Calculated properties

Cu2InGaO4 (R-3m, #166) by DFT (PBEsol) → elastic constant C33 413.7 GPa, elastic constant C44 23.31 GPa, isotropic Poisson ratio (VRH) 0.363, polycrystalline longitudinal elastic wave velocity vl 5.674 km s⁻¹, S-wave velocity of the polycrystalline material 2.632 km s⁻¹, Debye temperature from elastic wave velocities 382.8 K
indium(III) antimonide (Cmcm, #63), +1% equibiaxial strain in (100) by DFT (PBEsol) → volume per atom 27.5 Å^3/atom [observed: unstrained InSb (F-43m): volume 34.12 Å³/atom (diffraction)]
HfTiAsSb (P3m1, #156), P3m1-ordered, unlike-pair fraction 38% by HSE06 hybrid DFT → calculated bandgap energy 0.00 eV
Ce4PdPtN4 (Cmmm, #65) by DFT (PBEsol) → volume per atom 15.6 Å^3/atom
Ca2IrO4 (I4/mmm, #139) by LAK (remark: doubtful: it includes the strain energy of another functional's geometry) → E_form -2.17 eV atom⁻¹
Ca2Ir4ZnSi3 (P-4m2, #115) by HSE06 hybrid DFT → volume per atom 16.8 Å^3/atom
K2CdGe (Cmcm, #63), 2 GPa by HSE06 hybrid DFT → cell parameter a 10.23 Å, b-axis length 7.986 Å, lattice constant c 6.131 Å, mass density 3.490 g cm⁻³, ⟨dNN⟩ 3.034 Å, shortest K–neighbor distance in the first coordination shell 3.474 Å
Ru2FeAl (Fm-3m, #225), +1.6% equibiaxial strain in (110), other strain components zero by MACE-MPA-0 (machine-learned potential) (remark: not the ground state) → energy relative to the unstrained structure 11.06 meV atom⁻¹, avg. in-plane stress (+ = tension) 7.875 GPa